Calculated properties

1. C15H13BrO5S in P-1: r2SCAN+rVV10 volume 10.1 Å³ per atom
2. Ag3 Mg2 Sc1 in P4/mmm: DFT (r2SCAN) volume 18.7 Å³ per atom
3. Nb2 Rh5 Ta1 in Pbam: DFT (r2SCAN) volume 15.2 Å³ per atom
4. Mn3 O16 P4 Sb1 in Pm: r2SCAN+U volume 11.9 Å³ per atom
5. Cl18 Nb6 Rb2 Sr1 in R-3: r2SCAN+rVV10 volume 24.3 Å³ per atom
6. Al4 Ba2 Ga3 Sn1 in P-4m2: DFT (r2SCAN) volume 23.8 Å³ per atom
7. Ca4Tl3Sn in P4/mmm: DFT (r2SCAN) volume 28.6 Å³ per atom
8. Ba1 O8 Ti1 V2 in C2/m: DFT (r2SCAN) volume 15.3 Å³ per atom
9. BiZnO2F in P4mm: DFT (r2SCAN) volume 14.5 Å³ per atom
10. B2 Ca3 Rh7 in R-3m: DFT (r2SCAN) volume 15.6 Å³ per atom
11. Ag3Au6Zn in P21/m: DFT (r2SCAN) volume 17.1 Å³ per atom
12. Cu1 In4 La5 in P4/mmm: DFT (r2SCAN) volume 29.5 Å³ per atom
13. Ag5 Cl7 in P-1: r2SCAN+rVV10 volume 21.6 Å³ per atom
14. Ba2 Ga6 Ir1 Ni1 in R-3m: DFT (r2SCAN) volume 21.5 Å³ per atom
15. LaNiSn3 in Cmmm: DFT (r2SCAN) volume 24.4 Å³ per atom
16. Ir3Zn in C2/m: DFT (r2SCAN) volume 14.0 Å³ per atom
17. Br4 Ca1 Ra1 in P2/c: r2SCAN+rVV10 volume 36.2 Å³ per atom
18. Co3 Sc2 V1 in P63/mmc: DFT (r2SCAN) volume 13.8 Å³ per atom
19. BaCa2MgNi in P4/mmm: DFT (r2SCAN) volume 32.6 Å³ per atom
20. Ti2Pd9Ge in P4/mmm: DFT (r2SCAN) volume 14.8 Å³ per atom
21. SrCaSi2P4 in I-4: DFT (r2SCAN) volume 22.3 Å³ per atom
22. Cu1 O3 Pt1 in Cmmm: DFT (r2SCAN) volume 10.8 Å³ per atom
23. La2 Na1 Pa1 Se6 in R3: r2SCAN+rVV10 volume 30.8 Å³ per atom
24. In1 Ir1 Sn2 in Cmcm: DFT (r2SCAN) volume 21.5 Å³ per atom
25. Ag1 La2 Sb1 in P4/mmm: r2SCAN+rVV10 volume 28.8 Å³ per atom
26. Ti4MnRu5 in P4/mmm: DFT (r2SCAN) volume 14.3 Å³ per atom
27. Y6Ga2S3 in C2/m: DFT (r2SCAN) volume 24.6 Å³ per atom
28. spinel Tm2CdS4: DFT (r2SCAN) volume 24.5 Å³ per atom
29. C12H10Cl2N2S2 in P21/c: r2SCAN+rVV10 volume 12.1 Å³ per atom
30. Ga1 Mg5 Sc6 in Cmmm: DFT (r2SCAN) volume 22.3 Å³ per atom
31. Cs1 In1 O8 S2 in P-3: DFT (r2SCAN) volume 16.1 Å³ per atom
32. Ba1 Ga1 H1 Si1 in P3m1: DFT (r2SCAN) volume 20.8 Å³ per atom [experiment: volume 21.11 Å³/atom (diffraction)]